Simulation summary

When GeSi$_{2}$O$_{6}$ (C222) (+2% uniaxial strain along [001], other dimensions held) is calculated with PBE0@PBE, the calculated lowest direct band-gap energy E$_{dir}$ is 6.842 eV.
We ran PBE+D3(BJ) on tungsten disulfide (WS$_{2}$) (P6$_{3}$/mmc) (+2.4% biaxial strain in the (0001) plane) and found that its conduction-band effective mass is 0.43 m_0.
When InCu$_{7}$O$_{4}$ (C2/m) (+1% uniaxial strain along [001]) is calculated with DFT (LDA), the conduction-band effective mass is 0.21 m_0.
We ran SevenNet-l3i5 (machine-learned potential) on B$_{2}$NP (P3m1) (remark: doubtful: it relaxed to a cell whose proportions differ from the given one's by over 8%) and found that its C$_{44}$ is 129.4 GPa.
When LaYN$_{2}$ (P$\bar{6}$m2) (at 5 GPa) is calculated with revPBE, the mean atomic volume is 19.0 Å3/atom.
We ran PBE+D3(BJ) on HfZrSe$_{4}$ (C2/m) and found that its unit cell dimension a is 13.72 Å, its b lattice parameter is 3.730 Å, its cell length c is 6.448 Å, its volumetric mass density is 6.674 g/cm³, its average nearest-neighbour interatomic distance is 2.669 Å and its conventional unit-cell parameter β is 118.0 °.
When ScGaAlN$_{3}$ (I4mm) (-1.5% uniaxial strain along [110]) is calculated with DFT (PBE) (remark: doubtful), the conduction-band effective mass is 0.26 m_0.
When Cs$_{2}$AuCuO$_{2}$ (C2/m) is calculated with SevenNet-0 (machine-learned potential), the mean atomic volume is 29.2 Å3/atom.
We ran DFT (PBEsol) on Cd$_{4}$S$_{3}$Se (Pm) and found that its formation energy from the elements is -0.62 eV per atom.
We ran r²SCAN+D3(BJ) on CuSnO$_{2}$ (P4mm) (at 2 GPa) and found that its electronic density of states near the Fermi level (within about 0.2 eV) is 0.383 states/eV per atom and its mean Fermi velocity ⟨v$_{F}$⟩ is 3.742 10⁵ m/s.
When Ta$_{8}$Nb$_{2}$C$_{5}$ (C2/m) is calculated with DFT (PBEsol) (remark: without LO-TO splitting), the highest-frequency Γ mode without LO–TO splitting is 682 cm-1.
We ran DFT (PBE) on rock-salt vanadium nitride (Fm$\bar{3}$m) and found that its bulk elastic modulus is 316 GPa. When VN (Fm-3m) is measured, the bulk modulus is 267.7 GPa (film, from elastic constants measured by line-focus acoustic microscopy).